Simulation summary

tetragonal FeCo₅Ga₂ (I4/mmm); r²SCAN; density: 8.78 g/cm³; energy above competing phases: 40 meV/atom; cohesive energy: 4.38 eV/atom; states at Fermi level: 0.37 per eV per atom
tetragonal CoNiSi₄ (P4/mmm); r²SCAN; formation energy: -0.4 eV/atom
orthorhombic Rb₂Cu₂Cl₅ (Pnma); HSE (remark: the magnetic order is undecided); net magnetic moment: 0.1 μB/atom
Ca3AsN (Pm-3m); HSE; calculated least direct gap: 1.50 eV
tetragonal BaCr₂As₂ (I4/mmm); r²SCAN; calculated band gap: 0.0 eV; vs measured: band gap = 0 eV (ThCr2Si2 type tetragonal, metallic, no gap)
Rb2Na4Ni2O5 (Pnnm); r2SCAN+rVV10; volume: 16 Å³/atom
Ba3RuO6 (P21/c); r²SCAN; density: 6.05 g/cm³; energy above competing phases: 57 meV/atom; cohesive energy: 5.19 eV/atom
Mn2CoB2 (Cmmm); r²SCAN; density: 6.89 g/cm³; energy above competing phases: 39 meV/atom; cohesive energy: 5.09 eV/atom; states at Fermi level: 0.34 per eV per atom
monoclinic H₅IO₆ (P2₁/c); r2SCAN+rVV10; formation energy: -0.7 eV/atom; vs measured: formation enthalpy = -185.78 kcal/mol (from solid iodine and gaseous elements)
B2 ScPt (Pm-3m); r²SCAN; net magnetic moment: 0.0 μB/atom
high-temperature clinoenstatite (magnesium metasilicate) (C2/c); r2SCAN+rVV10; volume: 11 Å³/atom; vs measured: MgSiO3 (Pbca): volume = 10.43 Å³/atom (diffraction)
tetragonal titanium monophosphide (TiP) (I4₁md); r²SCAN; bulk modulus: 135 GPa